Compound; Symmetry; Case; Method; Remark; Highest zone-center phonon [cm⁻¹]; experiment
TlAlPAs; No. 25; -; PBE; without LO-TO splitting; 382; -
Ca4HfO6; No. 167; -; SevenNet-0 (machine-learned potential); without LO-TO splitting; 663; -
Ni2SSe; No. 187; external pressure of 3 GPa; PET-MAD-S 1.6 (machine-learned potential); without LO-TO splitting; 257; -
Ba4TiSnO8; C2/m; -; rigid-ion Morse (force field); without LO-TO splitting; 700; -
cubic perovskite SrTiO3; -; -4.5% biaxial strain in (001), no Poisson relaxation; PBE; without LO-TO splitting; 652; unstrained SrTiO3 (cubic perovskite, Pm-3m): highest zone-centre phonon = 546.1 cm⁻¹ (single crystal, 300 K, FTIR reflectivity)
Hg6S5Se; No. 115; -; Stillinger-Weber (force field); without LO-TO splitting; 347; -
CdCo2O3; No. 156; -; PET-OMat-S (machine-learned potential); "not the ground state; without LO-TO splitting"; 549; -
Si3Ge2Sn; P3m1; +1% biaxial strain in the (0001) plane; LDA; without LO-TO splitting; 471; -
CsMgF3; No. 221; -; LDA; without LO-TO splitting; 343; -
wurtzite CdSe; No. 186; +3% [0001] uniaxial strain; MACE-MPA-0 (machine-learned potential); without LO-TO splitting; 157; -
CsPbBr2Cl; P4/mmm; +1% biaxial strain in the (110) plane; AM05; without LO-TO splitting; 134; -
HgZn3S2Se2; No. 156; -; MACE-MPA-0 (machine-learned potential); without LO-TO splitting; 301; -
Ge3Si3N8; No. 174; -; PBEsol; without LO-TO splitting; 977; -
Ag3SCl; No. 146; -; PBEsol; without LO-TO splitting; 278; -
zinc-blende InP; F-43m; -3% biaxial strain in the (001) plane; PBE; without LO-TO splitting; 300; InP (F-43m): highest zone-centre phonon = 304 cm⁻¹ (at room temperature, by Raman scattering, on a single crystal)
RhPd; No. 123; -3.6% [110] uniaxial strain; MACE-MPA-0 (machine-learned potential); without LO-TO splitting; 191; -
Li2NbOsS6; No. 146; -; SevenNet-0 (machine-learned potential); without LO-TO splitting; 429; -
InAlN2; No. 123; -; PET-MAD-S 1.6+D3(BJ) (machine-learned potential); without LO-TO splitting; 676; -
GaAlO3; No. 161; -; PBE; without LO-TO splitting; 684; -
AlCu; No. 123; -2.25% [110] uniaxial strain; PBEsol; without LO-TO splitting; 268; -
CdHg3Se4; No. 215; -; r2SCAN; without LO-TO splitting; 174; -
Cd7ZnS4Te4; No. 160; -; Stillinger-Weber (force field); without LO-TO splitting; 434; -
4H-Au; P63/mmc; -; vdW-DF2; without LO-TO splitting; 117; -
BaBrI; F-43m; at 8 GPa; r2SCAN; without LO-TO splitting; 136; -
4H-ZnS; P63mc; -; PBEsol; without LO-TO splitting; 338; ZnS (F-43m): highest zone-centre phonon = 277.5 cm⁻¹ (16 K, Raman scattering)
SiGe; No. 156; -; PBEsol; without LO-TO splitting; 477; Si0.5Ge0.5 (diamond-type random alloy, Fd-3m): highest zone-centre phonon = 490 cm⁻¹ (film, 300 K, Raman scattering)
CdS; P63mc; -; PBEsol; without LO-TO splitting; 297; CdS (F-43m): highest zone-centre phonon = 246 cm⁻¹ (film, 4.1 nm, 100 K, in situ resonant Raman)
LiAu2; P-3m1; +2.4% biaxial strain in the (0001) plane; SevenNet-l3i5 (machine-learned potential); without LO-TO splitting; 404; -
Ir3HgN; Pm-3m; -; PET-OMat-S (machine-learned potential); without LO-TO splitting; 198; -
tetragonal WSi2; No. 139; ε = +2% along [001], all other strain components zero; PBEsol; without LO-TO splitting; 416; WSi2 (I4/mmm): highest zone-centre phonon = 450 cm⁻¹ (film, Raman scattering)
Cs2TiCl6; No. 225; external pressure of 1.5 GPa; PBEsol; without LO-TO splitting; 332; -
oldhamite (CaS); -; external pressure of 0.5 GPa; SevenNet-0 (machine-learned potential); without LO-TO splitting; 204; CaS (Fm-3m) at ambient pressure: highest zone-centre phonon = 232 cm⁻¹ (infrared spectroscopy)